ordered Hg$_{0.25}$Mg$_{0.75}$S$_{0.5}$Se$_{0.5}$ in No. 25 by HSE06@PBE -> calculated direct gap E$_{g}$,dir 2.282 eV
TiPtS$_{2}$Se$_{2}$ in No. 10 by optB88-vdW -> calculated direct gap E$_{g}$,dir 0.433 eV
cesium peroxide in No. 71, +2% biaxial strain in the (100) plane by HSE06@PBE -> calculated direct gap E$_{g}$,dir 3.495 eV
cubic cesium lead fluoride in No. 221 by GW (G₀W₀@PBE) -> calculated direct gap E$_{g}$,dir 4.426 eV
ordered GaTe$_{0.25}$Se$_{0.25}$S$_{0.5}$, 2D form, +2% biaxial strain in its plane by PBE0@PBE -> calculated direct gap E$_{g}$,dir 2.838 eV
SnMgO2 in P21/m by PBEsol+D3(BJ) -> calculated direct gap E$_{g}$,dir 2.131 eV
ordered Al$_{0.25}$In$_{0.5}$Ga$_{0.25}$As in No. 111, +1.6% uniaxial strain along [001] by PBEsol+D3(BJ) -> calculated direct gap E$_{g}$,dir 0.153 eV
cesium lithium lutetium chloride (Cs$_{2}$LiLuCl$_{6}$) in No. 166 by HSE06 -> calculated direct gap E$_{g}$,dir 6.810 eV
Janus SnSSe, +1.5% biaxial strain in the (0001) plane, other dimensions held by GW (G₀W₀@LDA) -> calculated direct gap E$_{g}$,dir 1.544 eV
Ru4GeSi3 in R3, +3% biaxial strain in the (0001) plane, other dimensions held by HSE06 (remark: doubtful) -> calculated direct gap E$_{g}$,dir 0.708 eV
MgZnO2 in P3m1, at 4 GPa by r²SCAN -> calculated direct gap E$_{g}$,dir 2.380 eV [experimental value: MgZnO2 (alloy, P63mc): band gap = 4.5 eV (film)]
tantalum niobium selenide (TaNbSe$_{5}$) in No. 8, +1.5% uniaxial strain along [001] by HSE06@PBE -> calculated direct gap E$_{g}$,dir 1.331 eV